{"formula": "PdSi2Ti", "sg": "Pmn2_1, #31", "case": "-4.5% biaxial strain in the (001) plane", "xc": "PBE", "volume [Å³ per atom]": 14.0}
{"formula": "Ge2SeTe", "sg": "Cm", "case": "Cm order with 39% unlike pairs", "xc": "r2SCAN", "hole mass (harmonic mean over directions) [m_e]": 0.279}
{"formula": "HfSiO4", "sg": "Cmmm", "experimental value": "HfSiO4 (I41/amd): formation enthalpy = -2050 kJ/mol (powder, 298 K, drop solution calorimetry)", "xc": "PBE", "formation energy [eV per atom]": -2.92}
{"formula": "CaO6PbTi2", "sg": "Pmm2, #25", "xc": "optB88-vdW", "remark": "doubtful: it includes the strain energy of another functional's geometry", "formation energy [eV per atom]": -3.04}
{"formula": "Mg2SiO4", "sg": "Fd-3m", "case": "-2.4% uniaxial strain along [110]", "experimental value": "unstrained Mg2SiO4 (Fd-3m): volume = 9.36 Å³/atom (diffraction)", "xc": "PBEsol", "volume [Å³ per atom]": 9.3}
{"formula": "NbO6Sr2Zr", "sg": "P4/m, #83", "xc": "MACE-MPA-0 (machine-learned potential)", "shear modulus (Hill average) [GPa]": 75.38, "Young's modulus (Hill average) [GPa]": 193.0, "elastic constant C11 [GPa]": 217.5, "elastic constant C12 [GPa]": 96.10, "elastic constant C13 [GPa]": 97.28, "elastic constant C33 [GPa]": 321.4}
{"formula": "CuPtW2", "sg": "Pmm2, #25", "case": "on the lattice of W2IrPt", "xc": "WC", "density of states within about 0.2 eV of the Fermi level [states/eV per atom]": 0.550, "mean Fermi velocity [10⁵ m/s]": 3.945}
{"formula": "C3GePb4", "sg": "P-43m, #215", "xc": "MACE-MPA-0 (machine-learned potential)", "shear modulus (Hill average) [GPa]": 25.80, "Young's modulus (Hill average) [GPa]": 68.45, "elastic constant C11 [GPa]": 85.43, "elastic constant C12 [GPa]": 55.84, "elastic constant C44 [GPa]": 37.45, "Poisson's ratio (Hill average)": 0.326}
{"formula": "cobalt(II) oxide", "sg": "P4_2/mmc, #131", "xc": "SevenNet-0 (machine-learned potential)", "lowest optical phonon at the zone centre (negative if imaginary) [cm⁻¹]": 98.24}
{"formula": "cubic double perovskite Ba2BiO6Ta", "xc": "PBE", "energy relative to the C2/m structure [meV/atom]": 14.59}
{"formula": "CdSe2Sn", "sg": "P-6m2, #187", "case": "at 3 GPa", "xc": "r2SCAN", "density of states within about 0.2 eV of the Fermi level [states/eV per atom]": 0.336}
{"formula": "Ga2NP", "sg": "P-6m2, #187", "xc": "rVV10", "volume [Å³ per atom]": 18.9}
{"formula": "HfSn4S8Se2", "sg": "P3m1", "xc": "PET-MAD-S 1.6+D3(BJ) (machine-learned potential)", "remark": "without LO-TO splitting", "highest zone-center phonon frequency [cm⁻¹]": 362}
{"formula": "Ge3Ni2PdTaTi2", "sg": "Amm2, #38", "case": "-1.5% biaxial strain in the (001) plane", "xc": "SevenNet-l3i5 (machine-learned potential)", "energy relative to the unstrained cell [meV/atom]": 5.348, "mean in-plane stress, positive in tension [GPa]": -3.993}
{"formula": "LiMg6AlO8", "sg": "P4/mmm", "xc": "mBJ", "mean electron effective mass [electron masses]": 0.45}
{"formula": "F4LiV", "sg": "I4_1/a, #88", "case": "spins alternating (001) planes", "xc": "revPBE", "remark": "doubtful: it relaxed to a cell whose proportions differ from the given one's by over 8%", "calculated smallest direct gap [eV]": 1.373}
{"formula": "As2Ga2In2PSb", "sg": "C2, #5", "xc": "PBE", "formation energy [eV per atom]": -0.24}
{"formula": "ZrSi2N4", "sg": "Pm", "xc": "LDA", "remark": "doubtful", "hole mass (harmonic mean over directions) [m_e]": 1.565}
{"formula": "Li4TiO4", "sg": "Cmcm", "xc": "PBEsol", "remark": "doubtful", "mean electron effective mass [electron masses]": 3.90}
{"formula": "cubic barium titanate", "case": "+2.4% biaxial strain in the (001) plane", "experimental value": "unstrained BaTiO3 (Pm-3m): band gap = 3.41 eV (thermal gap from high-temperature equilibrium conductivity (above 600 C), conductivity minimum vs PO2)", "xc": "HSE06", "calculated smallest direct gap [eV]": 3.044}
{"formula": "ScGa2Al2N5", "sg": "R3m", "case": "at 5 GPa", "xc": "PBEsol", "calculated band gap [eV]": 2.74}
{"formula": "L21 CuRh2Sn", "experimental value": "volume = 14.51 Å³/atom (diffraction)", "xc": "rSCAN", "volume [Å³ per atom]": 14.7}
{"formula": "AsAuLi2Te4", "sg": "P-42m, #111", "xc": "SevenNet-l3i5 (machine-learned potential)", "volume [Å³ per atom]": 29.9}
{"formula": "zinc germanium nitride", "sg": "P2_1/c, #14", "experimental value": "ZnGeN2 (beta-NaFeO2-type orthorhombic, Pna21): band gap = 3.4 eV (powder, UV-vis diffuse reflectance)", "xc": "HSEsol", "calculated band gap [eV]": 2.69}